C5Si3Ta2 [P3m1, no. 156] | MACE-MPA-0 (machine-learned potential) | cell volume per atom: 11.9 Å³/atom
Cd5Ni5Sr2 [P-6m2, no. 187] | GGA-PBE | cell volume per atom: 20.0 Å³/atom
M'-type O4TaY, under biaxial strain of -1.2% in the (010) plane | GGA-PBEsol | cell volume per atom: 12.0 Å³/atom [experiment: unstrained O4TaY (P2/c): volume = 12.22 Å³/atom (diffraction)]
BaHfO6SrZr [Pmmm, no. 47] | MACE-MPA-0 (machine-learned potential) | cell volume per atom: 14.8 Å³/atom
Al7As2P3Sb2 [R3m, no. 160] | GFN1-xTB (tight binding) | cell volume per atom: 22.4 Å³/atom
SSeSnZn [R3m, no. 160] | GGA-PBEsol | cell volume per atom: 23.9 Å³/atom
Cd5S2SeTe2 [R3m, no. 160], under biaxial strain of -2% in the (0001) plane | GGA-PBEsol | cell volume per atom: 28.4 Å³/atom
Al3BN6Y2 [Cm, no. 8] | GGA-PBE | cell volume per atom: 12.4 Å³/atom
TaReS2Se2 [R3m] | optB88-vdW | cell volume per atom: 20.1 Å³/atom
PbCaV2O6 [P4/mmm] | GGA-PBE | cell volume per atom: 11.4 Å³/atom
C5Hf2NbTi2 [Imm2, no. 44], under biaxial strain of -1% in the (001) plane | GGA-PBEsol | cell volume per atom: 10.9 Å³/atom
SSe5 [P1, no. 1], under uniaxial strain of -2% in the [001] direction | rev-vdW-DF2 | cell volume per atom: 24.8 Å³/atom
zinc-blende GaSb | GGA-PBEsol | cell volume per atom: 28.6 Å³/atom
GaN4Sc3 [P-6m2, no. 187] | GGA-PBE | cell volume per atom: 13.1 Å³/atom
O10Sn3Ti2 [Cmmm, no. 65] | r2SCAN meta-GGA | cell volume per atom: 11.4 Å³/atom
AgSbSe2 [P3m1, no. 156] | MACE-MPA-0 (machine-learned potential) | cell volume per atom: 31.4 Å³/atom
Pt7Ni [P2/m], -1% biaxial strain in the (001) plane | GGA-PBEsol | cell volume per atom: 14.4 Å³/atom
rock-salt NV | GGA-PBEsol | cell volume per atom: 8.5 Å³/atom [experiment: volume = 8.79 Å³/atom (diffraction)]
CoRuSi4 [R-3m, no. 166] | MACE-MPA-0 (machine-learned potential) (remark: doubtful: it relaxed to a cell whose proportions differ from the given one's by over 8%) | cell volume per atom: 14.0 Å³/atom
Mo3N4W [C2/m, no. 12], under biaxial strain of +1.5% in the (001) plane | GGA-PBE | cell volume per atom: 10.3 Å³/atom
GeO8SiSn2 [P2/m, no. 10] | GGA-PBEsol | cell volume per atom: 10.4 Å³/atom
CoNi2PtSi4 [Pm, no. 6], under biaxial strain of -1% in the (001) plane | r2SCAN meta-GGA | cell volume per atom: 12.4 Å³/atom
O12Re3W [Pmm2, no. 25] | rVV10 | cell volume per atom: 12.6 Å³/atom
rock-salt AgBr [Fm-3m, no. 225] | DFT-LDA | cell volume per atom: 22.2 Å³/atom [experiment: volume = 24.04 Å³/atom (diffraction)]
AsGa2N2Sb [I-4m2, no. 119] | PBE+D3(BJ) | cell volume per atom: 17.7 Å³/atom
As4In5P [I-4m2, no. 119], under biaxial strain of +4.5% in the (001) plane | r²SCAN+D3(BJ) | cell volume per atom: 28.5 Å³/atom
C2GeSi2Sn [P3m1, no. 156] | r2SCAN meta-GGA | cell volume per atom: 15.5 Å³/atom
CaO6PbTi2 [R3m, no. 160], under biaxial strain of -1% in the (0001) plane | PET-MAD-S 1.6 (machine-learned potential) | cell volume per atom: 11.9 Å³/atom
SbAuS3 [C2/c] | PET-MAD-S 1.6+D3(BJ) (machine-learned potential) | cell volume per atom: 22.5 Å³/atom
Al3Ga3NP5 [Cm, no. 8], under uniaxial strain of +3% in the [010] direction | GGA-PBE | cell volume per atom: 19.4 Å³/atom
CoFeNiPt [Pmmm, no. 47] | GGA-PBEsol | cell volume per atom: 12.0 Å³/atom
CuAu-ordered AsGa2P, under biaxial strain of -1% in the (001) plane | GFN1-xTB (tight binding) | cell volume per atom: 22.9 Å³/atom